Calculated properties

HfNb3O8 (#12)
functional: PBEsol
mean atomic volume: 12 Å3/atom

Na6AsPO8 (#195), pressurized to 2.5 GPa
functional: HSE06@PBE
computed direct band gap: 5.461 eV

SrNiOTe (#63)
functional: r2SCAN
remark: doubtful: it includes the strain energy of another functional's geometry
ΔE_f: -1.3 eV per atom

FeS (#129)
functional: PBE+D3(BJ)
lowest q = 0 optical phonon frequency ν_opt (minus sign if imaginary): 255.3 cm⁻¹

In (#166)
functional: LAK
mean atomic volume: 30 Å3/atom
experiment: In (I4/mmm): volume 26.14 Å³/atom (diffraction)

W7Co (#12)
functional: LDA
remark: not the ground state
magnetic moment: 0.2 μ_B/atom

Si3C2Ge (Cm), -2.4% biaxial strain in the (001) plane
functional: PBEsol
mean atomic volume: 13 Å3/atom

Na2NiO2 (#139)
functional: PBEsol
remark: not the ground state
bulk modulus B: 46 GPa

ordered Sn0.5Ge0.5 (#216), pressurized to 6 GPa
functional: PW91
electronic density of states at the Fermi level N(E_F): 0.012 states/eV per atom

NbMo (#221)
functional: AM05
ν (Hill average): 0.330
aggregate compressional wave velocity V_P: 6.053 km/s
v_t (polycrystal): 3.051 km/s
Debye temperature from elastic wave velocities: 402.3 K
experiment: Nb0.5Mo0.5 (alloy, bcc, Im-3m): Debye temperature 380 K (calorimetric)

zinc-blende SnC
functional: PBE
ΔE_f: 0.8 eV per atom

AgSbPCl (#38), pressurized to 1.5 GPa
functional: LDA
mean atomic volume: 20 Å3/atom

SiC (#25), biaxial ε_∥ = -1.2%, (010) plane
functional: GFN1-xTB (tight binding)
mean atomic volume: 11 Å3/atom
experiment: unstrained SiC (R3m): volume 10.33 Å³/atom (diffraction)

alpha-AlF3 (R-3c)
functional: HSE06@PBE
computed direct band gap: 10.28 eV
experiment: band gap 11.0 eV (approximate value)

Pb2SnS2Te (#71), biaxial ε_∥ = -1.5%, (001) plane
functional: PBEsol
largest Sn–ligand distance in the first coordination shell: 2.979 angstrom
strain along the (001) plane normal: 1.076 %

InSb-I, biaxial ε_∥ = +3%, (001) plane
functional: PBEsol
remark: without LO-TO splitting
highest Γ-point phonon frequency: 170 cm⁻¹
experiment: unstrained InSb (F-43m): highest zone-centre phonon 179.5 cm⁻¹ (300 K, THz-TDS and far-FTIR reflectivity)